Computed values

| formula | symmetry | system | method | result |
|---|---|---|---|---|
| cubic Zr<sub>3</sub>Pt<sub>4</sub>As<sub>4</sub> (zirconium platinum arsenide) | P-43m, no. 215 | - | r2SCAN | magnetization M 0.00 μB/atom |
| antiperovskite La<sub>3</sub>PbC | - | (310) surface | r²SCAN+rVV10 | surface energy σ 1.05 J m-2 |
| hexagonal Ca<sub>8</sub>Cu<sub>8</sub>BiP<sub>7</sub> (calcium copper bismuth phosphide) | P-6m2, no. 187 | - | r2SCAN | B<sub>0</sub> 75 GPa |
| Zn4O(BO3)2 | F4132 | (311) surface | r2SCAN | surface energy σ 0.87 J m-2 |
| triclinic Tl<sub>23</sub>Hg(P<sub>2</sub>O<sub>7</sub>)<sub>6</sub> | P1, no. 1 | - | r2SCAN | calculated bandgap energy 2.15 eV |
| tetragonal LaAlBr<sub>6</sub> (lanthanum aluminum bromide) | P4<sub>1</sub>22, no. 91 | - | an estimate of Ce³⁺'s light (r²SCAN+U ΔSCF and a learned potential's force constants, scaled to measurement) | estimated photon energy of 5d → 4f emission from trivalent cerium 3.40 eV |
| orthorhombic Al<sub>3</sub>BC | Ibca, no. 73 | - | r2SCAN | heat of formation -0.10 eV/atom |
| trigonal Hf<sub>7</sub>Se<sub>12</sub>S<sub>2</sub> | P-3, no. 147 | - | r²SCAN+rVV10 | ρ<sub>calc</sub> 7.29 g/cc; ΔE vs. competing phases 58 meV atom⁻¹; E<sub>coh</sub> 5.60 eV/atom |
| NbMoC | P3m1 | (01-11) surface | r2SCAN | surface energy σ 2.28 J m-2 |
| rhombohedral germanium triphosphide | R-3m, no. 166 | - | r²SCAN+rVV10 | magnetization M 0.00 μB/atom |
| ZnAl2GeN4 | Pmn21 | - | HSE06 | calculated bandgap energy 4.44 eV |
| orthorhombic Co<sub>2</sub>GaN<sub>3</sub> (cobalt gallium nitride) | Imm2, no. 44 | - | r2SCAN | V/N 10.5 Å3/atom |